First-principles data

Mn2Pb3Se2Te3 (R3m) by SevenNet-l3i5 (machine-learned potential) (remark: not the ground state; without LO-TO splitting) -> highest Γ-point phonon frequency 153 cm⁻¹
PbSiO3 (Pm-3m), (001)-plane biaxial strain: -4.5%, cell clamped out of plane by PBEsol (remark: without LO-TO splitting) -> highest Γ-point phonon frequency 741 cm⁻¹
Ag2SeI4 (I4/m) by MACE-MPA-0 (machine-learned potential) (remark: without LO-TO splitting) -> highest Γ-point phonon frequency 132 cm⁻¹
HfPd2 (I4/mmm) by PBEsol (remark: without LO-TO splitting) -> highest Γ-point phonon frequency 191 cm⁻¹
Ag4LaCa (Imm2) by PET-OMat-S (machine-learned potential) (remark: without LO-TO splitting) -> highest Γ-point phonon frequency 155 cm⁻¹
B2PN (I-42d) by PBEsol (remark: without LO-TO splitting) -> highest Γ-point phonon frequency 924 cm⁻¹
1T-TiS2, -2% uniaxial deformation along [11-20] by HSE06+D3(BJ) (remark: without LO-TO splitting) -> highest Γ-point phonon frequency 423 cm⁻¹
ordered Ba0.25Sr0.75SnO3 (P4/mmm) by r²SCAN (remark: without LO-TO splitting) -> highest Γ-point phonon frequency 787 cm⁻¹
SrFeCoSi2 (I-4m2), +2.25% biaxial strain in the (001) plane, other dimensions held by HSE06 (remark: without LO-TO splitting) -> highest Γ-point phonon frequency 404 cm⁻¹
CoCu5 (Cmmm) by HSE06 (remark: without LO-TO splitting) -> highest Γ-point phonon frequency 240 cm⁻¹
2Ha-TaSe2, shear strain of +2.25% between the [1-100] and [0001] directions by rev-vdW-DF2 (remark: without LO-TO splitting) -> highest Γ-point phonon frequency 259 cm⁻¹
rhombohedral Sb2Te3 (R-3m) by MACE-MPA-0+D3(BJ) (machine-learned potential) (remark: without LO-TO splitting) -> highest Γ-point phonon frequency 174 cm⁻¹; vs observed: highest zone-centre phonon = 165.3 cm⁻¹ (rhombohedral layered tetradymite type, single crystal, 300 K, Raman spectroscopy)
NbTe2Br2 (P-1) by r2SCAN+D3(BJ) (remark: without LO-TO splitting) -> highest Γ-point phonon frequency 267 cm⁻¹
Ta3Co (P4/mmm) by r²SCAN (remark: without LO-TO splitting) -> highest Γ-point phonon frequency 206 cm⁻¹
Zr2B (R3m) by PBEsol (remark: without LO-TO splitting) -> highest Γ-point phonon frequency 766 cm⁻¹
W2ZrTa3 (P4/mmm) by PBEsol (remark: without LO-TO splitting) -> highest Γ-point phonon frequency 186 cm⁻¹
Cd4Zn3S5Te2 (R3m) by r²SCAN (remark: without LO-TO splitting) -> highest Γ-point phonon frequency 326 cm⁻¹
Sc2YLi3S3Te3 (P31m), -0.8% (10-10) biaxial strain by PBEsol (remark: without LO-TO splitting) -> highest Γ-point phonon frequency 401 cm⁻¹
La2Si2Te (R-3m) by PET-OMat-S (machine-learned potential) (remark: without LO-TO splitting) -> highest Γ-point phonon frequency 323 cm⁻¹
Ga2In2NSb3 (P3m1), with the lattice vectors of In2Al2NSb3 by PBEsol (remark: without LO-TO splitting) -> highest Γ-point phonon frequency 495 cm⁻¹
alpha-GeS by rVV10 (remark: without LO-TO splitting) -> highest Γ-point phonon frequency 308 cm⁻¹
Zn2PdTi (F-43m) by PET-MAD-S 1.6 (machine-learned potential) (remark: without LO-TO splitting) -> highest Γ-point phonon frequency 242 cm⁻¹
Al4CO4 (Cmc21), +2.25% uniaxial deformation along [001] by HSE06 (remark: without LO-TO splitting) -> highest Γ-point phonon frequency 913 cm⁻¹
Ga2Se2Te (I41md) by PBEsol (remark: without LO-TO splitting) -> highest Γ-point phonon frequency 283 cm⁻¹